First-principles data

We ran r2SCAN+SOC on the AgPtO2(001) surface [P2/m] (8.4 Å slab) (remark: doubtful: it includes the strain energy of another functional's geometry) and found that its surface formation energy is 0.62 J/m². We ran r²SCAN on Hf3Ba2O8 [C2/m] (remark: doubtful) and found that its hole effective mass (harmonic mean over directions) is 2.799 m_0. We ran GGA-PBEsol on a neutral vacant tin site (VSn) (6-fold site) in shandite Sn2Co3S2 (28-atom supercell, referenced to the pure elements) and found that its defect formation enthalpy ΔHf is 2.03 eV. We ran r²SCAN on a neutral copper-on-platinum antisite defect (CuPt) in InCuPt2 [I4/mmm] (32-atom supercell) and found that its DOS near EF (about ±0.4 eV) is 0.268 states/eV per atom. We ran optB88-vdW on the InAg2Au3(001) surface [P2/m] (12.8 Å slab) (remark: doubtful: the k-mesh, or the interpolation on it, may be too coarse) and found that its DOS near EF (about ±0.2 eV) is 0.287 states/eV per atom. When HfKBr2Cl [Cmcm] is calculated with MS-B86bl (remark: doubtful: it includes the strain energy of another functional's geometry), the enthalpy of mixing ΔH_mix from the P63/mmc end members KHfCl3 and KHfBr3 is -3.130 meV per atom. When Nb2SnZr7C4N6 [Cm] (distant dopant pair) is calculated with PET-OMat-S (machine-learned potential), the pair binding energy (negative = bound) is -0.013 eV. When the (100) surface plane of cobalt digermanide (CoGe2) [C2/m] (3.6 Å slab) is calculated with HSE (remark: doubtful), the DOS near EF (about ±0.2 eV) is 0.357 states/eV per atom. When the MoCa2O5(100) surface [C2] (8.6 Å slab) is calculated with HSE, the calculated VBM–CBM gap is 4.30 eV. When ZrTi4Co [P4/mmm] is calculated with GGA-PBEsol, the mean atomic volume is 16.1 Å³ per atom. We ran GGA-PBEsol on a neutral Ta-on-Mn antisite in Ta3Mn [Pm-3n] (32-atom cell) and found that its DOS near EF (about ±0.4 eV) is 1.045 states/eV per atom. When a slab cut parallel to the (010) plane of ZnBeTe2 (~8 Å thick ({11-20} of the parent hexagonal lattice), outermost Te replaced by Se) is calculated with HSE, the electron affinity (EA) is 2.88 eV. When a neutral vacant platinum site (VPt) (site 2 of 4) in Pt4SSe2Te5 [P3m1] (36-atom supercell) is calculated with HSE12s (remark: doubtful: the average over energy may be far from the value at the Fermi level itself, and can even change the other way), the DOS near EF (about ±0.4 eV) is 0.246 states/eV per atom. We ran HISS on the Zn2HgSSe2(010) surface [Cm] (6.0 Å slab) (remark: doubtful: it includes the strain energy of another functional's geometry) and found that its surface formation energy is 0.37 J/m². When a neutral vacant oxygen site (VO) in CoAuO2 [R-3m] (28-atom supercell, referenced to the pure elements) is calculated with r²SCAN, the defect formation enthalpy ΔHf is 3.16 eV. We ran LDA on ReWSSe3 [Pmn21] and found that its DOS near EF (about ±0.4 eV) is 0.458 states/eV per atom. We ran DD-r2SCANH on an arsenic-on-gallium substitution (AsGa) in zinc gallate spinel (1 in every 8 substituted) and found that its calculated largest Eg near the Fermi energy is 3.183 eV and its calculated occupied-unoccupied gap is 3.183 eV. We ran HSE on Hf3C2Si [P63/mmc] and found that its DOS near EF (about ±0.4 eV) is 0.234 states/eV per atom. We ran rev-vdW-DF2 on the (11-20) surface of Mg2Y3In [P-3m1] (10.6 Å film) and found that its work function Φ is 3.83 eV. When the GaZnIr2(110) surface [P4/mmm] (10.6 Å slab) is calculated with HSE, the work function Φ is 4.87 eV. We ran r²SCAN on CsTiTe2 [C2/c] and found that its θD from the mean sound velocity is 111.2 K. We ran r²SCAN on a neutral vacant hafnium site (VHf) in Ni2RhHf [P4/mmm] (32-atom supercell) and found that its DOS near EF (about ±0.4 eV) is 0.731 states/eV per atom, its spin polarization near the Fermi level is -41.16 %, its total spin moment per cell is 7.906 Bohr magnetons and its highest spin magnetic moment among all atomic sites is 0.550 Bohr magnetons. When the InTi2N(11-20) surface [R-3m] (6.1 Å slab) is calculated with r2SCAN+SOC, the work function Φ is 3.55 eV. We ran HSE06+D3(BJ) on a neutral titanium interstitial (Ti_i) in titanium dibromide (TiBr2) [C2/m] (36-atom host supercell, Ti-rich regime) (remark: doubtful: it includes the strain energy of another functional's geometry) and found that its defect formation enthalpy ΔHf is -1.13 eV. When the (11-20) surface plane of lead sulfide (PbS) [P63/mmc] (4.1 Å slab) is calculated with HSEsol, the calculated VBM–CBM gap is 2.04 eV. As measured, bulk PbS (Fm-3m) has a band gap of 0.41 eV (direct). We ran SCAN+rVV10 on the ZnMgLi2N2(11-20) surface [R3m] (6.9 Å slab) and found that its electron affinity (EA) is 2.35 eV. When the (110) surface of Li2O [Fm-3m] (8.1 Å film) is calculated with rigid-ion Morse (force field), the surface formation energy is 0.93 J/m². We ran r²SCAN on the CoMnTiGe(110) surface [F-43m] (4.1 Å slab) (remark: doubtful: it includes the strain energy of another functional's geometry) and found that its surface formation energy is 1.73 J/m². We ran TM on the (100) surface of SnGe5 [Cmc21] (12.3 Å film, hydrogen-capped) and found that its calculated VBM–CBM gap is 0.88 eV. We ran r2SCAN+rVV10 on the (100) surface of Ag2GaBS4 [I-4] (8.2 Å film) and found that its calculated VBM–CBM gap is 2.00 eV. We ran LDA on ZrSiO4 [I41/amd] and found that its calculated VBM–CBM gap is 4.78 eV. As measured, it has a band gap of 7.1 eV (estimate from synchrotron-excited luminescence spectra). We ran r2SCAN+SOC on the GaPd2MgSr(100) surface [I-4m2] (8.4 Å slab) and found that its work function Φ is 3.55 eV.